Computed values

When CsSnI3 [Pnma] is calculated with revPBE (remark: it relaxed far from the starting structure), the enthalpy of formation is -0.95 eV/atom.

We ran B3LYP on thallium lead triiodide [Cmcm] and found that its enthalpy of formation is -0.81 eV/atom.

We ran GGA-PBEsol on NaInSe2 [R-3m] and found that its enthalpy of formation is -0.80 eV/atom.

We ran r2SCAN+D3 on Na2CdGe2Se6 [Cc] and found that its enthalpy of formation is -0.72 eV/atom.

We ran MS2 on C15 ErPt2 and found that its enthalpy of formation is -1.12 eV/atom. Experiment gives it a formation enthalpy of -323.3 kJ/mol (powder, direct synthesis calorimetry).

When HoAu3 [Pmmn] is calculated with optB88-vdW, the enthalpy of formation is -0.79 eV/atom.

When A15 V3Sn [Pm-3n] is calculated with rVV10, the enthalpy of formation is -0.01 eV/atom. As measured, it has a formation enthalpy of -66.9 kJ/mol (cubic, 298 K).

We ran GGA-PBE on LiIn [Fd-3m] and found that its enthalpy of formation is -0.27 eV/atom.

We ran r2SCAN+rVV10, corrected for spin-orbit coupling on double perovskite Ba2EuSbO6 and found that its enthalpy of formation is -2.83 eV/atom.

When Li2MoO3(TeO3) [P21/c] is calculated with SCAN, the enthalpy of formation is -1.96 eV/atom.

We ran MS2 on spinel iron(II) chromite and found that its enthalpy of formation is -2.03 eV/atom. In experiments on FeCr2O4 (Fd-3m), the formation enthalpy is -1444.7 kJ/mol, or -2.139 eV/atom (chromite, 298 K).

We ran HSE on gamma-Ge3N4 [Fd-3m] and found that its enthalpy of formation is 0.03 eV/atom. In the lab, Ge3N4 (phase not stated) shows a formation enthalpy of -15.7 kcal/mol (298 K).